DFT results

CsRb2TlCl6 (R3)
functional: SG4
volume per atom: 37 A^3/atom

ordered LiSn₀.₅Ge₀.₅Se₁.₅S₀.₅ (Cm), (100) in-plane biaxial strain of -0.8%
functional: BEEF-vdW
volume per atom: 25 A^3/atom

RbCdBiI₆ (P312), under 6 GPa pressure
functional: PET-MAD-S 1.6 (machine-learned potential)
volume per atom: 37 A^3/atom

rock-salt zinc oxide (Fm3̄m), -0.5% [111] uniaxial strain
functional: PBEsol+D4
volume per atom: 10 A^3/atom
experimental value: unstrained ZnO (P63mc): volume = 11.90 Å³/atom (293 K, diffraction)

CsLaS₂O₈ (P3̄m1)
functional: PBEsol
volume per atom: 20 A^3/atom
experimental value: CsLaS2O8 (P21/c): volume = 15.53 Å³/atom (diffraction)

ordered In₀.₅Al₁.₅PBi (Amm2)
functional: PBEsol
volume per atom: 27 A^3/atom

Co2RuSi2 (I4/mmm), +1% biaxial strain in the (001) plane
functional: HSE06
volume per atom: 12 A^3/atom

V2Zn5Fe (C222)
functional: r²SCAN
remark: doubtful: two programs disagree under PBEsol
volume per atom: 13 A^3/atom

AuPd (I4₁/amd)
functional: WC
volume per atom: 16 A^3/atom

ScZrNi₄Al₂ (P6̄m2)
functional: PET-OMat-S (machine-learned potential)
volume per atom: 15 A^3/atom

Ti3ZnAl2 (Cmmm)
functional: HSE12s
volume per atom: 16 A^3/atom

In₅Al₂Sb₇ (I4̄m2)
functional: PET-OMat-S (machine-learned potential)
volume per atom: 35 A^3/atom

ordered Mg₀.₄Cd₀.₆S₀.₆Se₀.₄ (R3m), (0001) in-plane biaxial strain of -3%
functional: OFR2
volume per atom: 24 A^3/atom

TiRuIrIn (F-43m)
functional: mBEEF
volume per atom: 15 A^3/atom

LuInC₃N₆ (R3c)
functional: HSE06
volume per atom: 15 A^3/atom

CdGePBi (I2₁2₁2₁)
functional: PBEsol
volume per atom: 27 A^3/atom

LiScNiSi (F-43m), -1.2% biaxial strain in the (001) plane
functional: PET-OMat-S (machine-learned potential)
volume per atom: 13 A^3/atom

CaYPt₄In₂ (P6̄m2)
functional: BLYP
volume per atom: 22 A^3/atom

WNiSi₂ (Cm)
functional: r²SCAN
volume per atom: 13 A^3/atom

Au3In (Pmmn), at 3 GPa
functional: r²SCAN
volume per atom: 18 A^3/atom
experimental value: Au3In (Pmmn) at ambient pressure: volume = 17.98 Å³/atom (diffraction)

CaAuSb (P6₃mc)
functional: PET-OMAD-S (machine-learned potential)
volume per atom: 24 A^3/atom
experimental value: CaAuSb (P63/mmc): volume = 23.85 Å³/atom (diffraction)

W₄Pd (Fmmm)
functional: r²SCAN
volume per atom: 16 A^3/atom

BaAgZn₂Ga (Imm2), under 4 GPa pressure
functional: r²SCAN
volume per atom: 21 A^3/atom

LiCaTeI (R3m)
functional: PBEsol+D3(BJ)
volume per atom: 37 A^3/atom

BaPd₂Sn₂ (C2/m)
functional: HSEsol
volume per atom: 24 A^3/atom

HfTiAu2 (P4mm)
functional: PBEsol
volume per atom: 18 A^3/atom

Cd₃PbSeTe₃ (R3m)
functional: vdW-DF2
volume per atom: 40 A^3/atom

V₂MoCr (Fm3̄m)
functional: PBEsol
volume per atom: 13 A^3/atom

ordered Cd₀.₇₅Hg₀.₂₅Se (I4̄2m)
functional: r²SCAN
volume per atom: 29 A^3/atom

B11 TiAu (P4/nmm), +1.6% [001] uniaxial strain
functional: HSE06
volume per atom: 17 A^3/atom
experimental value: unstrained TiAu (Pm-3m): volume = 17.23 Å³/atom (diffraction)

Hf2Mo (I4/mmm)
functional: r²SCAN
volume per atom: 20 A^3/atom

Ga3AlN2As2 (Cm)
functional: PET-OMAD-S (machine-learned potential)
volume per atom: 16 A^3/atom